Computed values

Experimentally, NiAl (Pm-3m) has a volume of 11.96 Å³/atom (diffraction). With MS2, we obtain for NiAl (P6_3/mmc) an atomic volume of 14 Å³/atom.